We ran PET-OMAD-S (machine-learned potential) on Cu₇Ga (P2/m, monoclinic) and found that its compression modulus is 140 GPa. When Cs₂SnCdCl₆ (P4/mmm, tetragonal) is calculated with MACE-MPA-0 (machine-learned potential), the compression modulus is 24 GPa. When InTi2S4I (P4/mmm) is calculated with PBE, the compression modulus is 53 GPa. When nantokite (copper monochloride) is calculated with PBEsol (remark: doubtful), the compression modulus is 67 GPa. As measured, it has a bulk modulus of 38.1 GPa (powder, high-pressure neutron diffraction). When LuCuNI (P3m1) is calculated with PET-OMat-S+D3(BJ) (machine-learned potential), the compression modulus is 80 GPa. When PbSnSe₂ (R3̄m, rhombohedral) is calculated with PBEsol, the compression modulus is 55 GPa. We ran PET-MAD-S 1.6 (machine-learned potential) on Zn₇S₄Se₃ (R3m, rhombohedral) (R3m-ordered, unlike-pair fraction 29%) and found that its compression modulus is 68 GPa. When EuCdZnP₂ (P3m1, trigonal) is calculated with MACE-MPA-0 (machine-learned potential), the compression modulus is 62 GPa. We ran PET-MAD-S 1.6 (machine-learned potential) on Na2AgBiSb2 (P-4m2) (remark: doubtful: it relaxed to a cell whose proportions differ from the given one's by over 8%) and found that its compression modulus is 24 GPa. When ordered Hf₀.₅Zr₀.₅C (P4/mmm, tetragonal) is calculated with r2SCAN, the compression modulus is 241 GPa. We ran PBE on HfSiC₂ (P6₃mc, hexagonal) and found that its compression modulus is 162 GPa. We ran rigid-ion Morse (force field) on Ba₃Zr₂SnO₉ (P4/mmm, tetragonal) and found that its compression modulus is 172 GPa. When ordered Ge₁.₅Si₁.₅N₄ (C2, monoclinic) is calculated with PET-OMat-S (machine-learned potential), the compression modulus is 216 GPa. We ran SevenNet-0 (machine-learned potential) on SnTeO₄ (Cmmm, orthorhombic) and found that its compression modulus is 155 GPa. We ran PBEsol on titanium(III) nitride and found that its compression modulus is 301 GPa. Experiment gives it a bulk modulus of 318 GPa (rock-salt). We ran PET-OMat-S (machine-learned potential) on ordered YRuGe₀.₅Si₀.₅ (Pmn2₁, orthorhombic) and found that its compression modulus is 121 GPa.